DFT results

At the LDA level, Cd3Mg3S3Se2Te (P31m, No. 157) shows a ΔEf of -0.9 eV per atom. According to r2SCAN, SnSi2O6 (C2) has a ΔEf of -2.5 eV per atom. In the lab, HfRu (Pm-3m) shows a formation enthalpy of -183.6 kJ/mol (calorimetry). According to PET-MAD-S 1.6 (machine-learned potential), B2 HfRu (Pm-3m) has a ΔEf of -0.9 eV per atom. According to PBEsol, Cl5K2Na3 (I4/mmm, No. 139) has a ΔEf of -1.9 eV per atom. At the r2SCAN level, Al3F12Y (Im-3m, No. 229) shows a ΔEf of -4.0 eV per atom. In the lab, CdO (monteponite, Fm-3m) shows a formation enthalpy of -61.7 kcal/mol (298 K). According to LDA, CdO (F-43m) has a ΔEf of -1.2 eV per atom. At the PBE level, Al10Ga2C3 (C2) shows a ΔEf of 0.3 eV per atom. At the PBE+D3(BJ) level, Cd2S5Zn3 (R3m, No. 160) (remark: doubtful: it includes the strain energy of another functional's geometry) shows a ΔEf of -0.8 eV per atom.